With hybrid DFT (HSE06), we obtain for NbZnIn2 in No. 123 a lowest optical phonon at the zone centre (negative if imaginary) of 110.2 cm⁻¹.

With DFT (r2SCAN), we obtain for MgScTiCSn in No. 47 ([010] axis strained uniaxially by +0.75%) a calculated band gap of 0.00 eV.

When unstrained CoFe (ordered CsCl type, Pm-3m) is measured, the ordered moment is 3.05 μB (for Fe, approximate). Calculations on B2 CoFe in No. 221 ((110) biaxial strain, ε = +1.2%) with DFT (r2SCAN) yield a density of states within about 0.2 eV of the Fermi level of 0.323 states/eV per atom, a mean Fermi velocity of 6.864 10⁵ m/s, a spin polarisation near the Fermi level of -19.60 %, a largest spin moment on one atom of 3.117 μB, an energy relative to the unstrained cell of 4.066 meV/atom and a mean in-plane stress, positive in tension of 4.761 GPa.

Calculations on LaCoAl in C2/m with DFT (r2SCAN) (remark: doubtful) yield a Drude plasma energy (mean over directions) of 2.764 eV.

With DFT (r2SCAN), we obtain for Ti2Se in No. 194 ((0001) biaxial strain, ε = -2.4%) a lowest optical phonon at the zone centre (negative if imaginary) of 98.96 cm⁻¹.

With PET-OMat-S+D3(BJ) (machine-learned potential), we obtain for InAl3P2As2 in No. 160 (under an applied pressure of 4 GPa) a volume of 21.7 Å³ per atom.

With DFT-PBEsol, we obtain for Ca3MgPNI2 in No. 6 (remark: without LO-TO splitting) a highest zone-center phonon of 433 cm⁻¹.

With HSE06+D3(BJ), we obtain for Ga5N4 in No. 166 a density of states within about 0.2 eV of the Fermi level of 0.041 states/eV per atom.

In experiments on AgAlO2 (P63/mmc), the volume is 11.09 Å³/atom (diffraction). Calculations on delafossite AgAlO2 in R-3m with PET-OMAD-S (machine-learned potential) yield a volume of 11.0 Å³ per atom.

Calculations on NaLiAu2F8 in C2/m with DFT (r2SCAN) yield a volume of 14.1 Å³ per atom.

Calculations on PdZn2 in No. 225 with DFT (LDA) yield a density of states within about 0.2 eV of the Fermi level of 0.311 states/eV per atom and a mean Fermi velocity of 10.79 10⁵ m/s.

Calculations on InBiTe2 in No. 160 with DFT-PBEsol yield a volume of 33.1 Å³ per atom.

Calculations on In5P2As2Sb in No. 8 with DFT-PBEsol yield a bulk modulus of 56 GPa.

In the lab, HfNBr (Pmmn) shows a volume of 21.12 Å³/atom (diffraction). Calculations on HfNBr in No. 129 with rVV10+U yield a volume of 19.6 Å³ per atom.

With hybrid DFT (HSE06), we obtain for Na2CuAs in No. 63 ([001] axis strained uniaxially by -2%) (remark: without LO-TO splitting) a highest zone-center phonon of 291 cm⁻¹.

Calculations on Sr2ScNbO6 in Fm-3m with vdW-DF2 yield a lowest optical phonon at the zone centre (negative if imaginary) of -148.6 cm⁻¹.